Calculations on Ba2SnZrO6 (No. 123) with DFT (PBE) yield a volume of 15.2 Å³/atom.

Calculations on ScTaO4 (Cmmm) with DFT (PBEsol) yield a volume of 11.8 Å³/atom.

Calculations on In3P2N (No. 36) with PET-OMAD-S (machine-learned potential) yield a volume of 21.5 Å³/atom.

With PBE+D3(BJ), we obtain for rhombohedral Sb2Se3 (R-3m) a volume of 26.2 Å³/atom. Experimentally, Sb2Se3 (Pnma) has a volume of 27.09 Å³/atom (diffraction).

Calculations on ordered Sn1.5Si1.5N4 (No. 5) with SevenNet-0 (machine-learned potential) yield a volume of 12.5 Å³/atom.

Calculations on Mg3Cd3Zn2S8 (No. 12) with r2SCAN meta-GGA yield a volume of 18.3 Å³/atom.

With r2SCAN meta-GGA, we obtain for HfSb (No. 221) a volume of 22.0 Å³/atom.

Calculations on MoSnS2Te2 (P-6m2) with DFT-LDA yield a volume of 22.0 Å³/atom.